Simulation summary

silicon(IV) sulfide, slab cut parallel to the (110) plane, about 10 Å thick, with Te for the outermost S / DFT (r2SCAN) / valence band maximum below the vacuum level: 6.04 eV
Zn5CdS2Se4 (R3) / DFT (r2SCAN) / calculated VBM–CBM gap: 1.76 eV
Na2BaS2(11-20) (P-3m1), 11.4 Å film / DFT (r2SCAN) / EA: 1.63 eV
Ge3SnSi2N8 (Pm) / PET-OMat-S (machine-learned potential) / bulk modulus B: 165 GPa
Cu2AgCo(11-20) (P-6m2), 7.8 Å film / DFT-PBEsol / mean nearest-neighbour (NN) spacing: 2.433 Å / height difference between the highest and lowest nuclei in the film: 7.153 Å / minimum interatomic distance: 2.223 Å
EuAu5 (P6/mmm) / DFT-PBEsol / lattice parameter along the a axis: 5.524 Å / length of lattice vector c: 4.605 Å / crystallographic density D_x: 15.51 g/cm^3 / mean nearest-neighbour (NN) spacing: 2.846 Å / mean Au–neighbor distance (6 nearest neighbors): 2.785 Å; vs experimental value: a = 5.576, c = 4.575 Å (diffraction)
Ag4La3Li (Im-3m) / PET-OMAD-S (machine-learned potential) / volume: 25.0 Å^3/atom
CdHgZnTe3 (Imm2), (010) surface, 6.7 Å film / DFT (LDA) / calculated minimum vertical band gap: 1.249 eV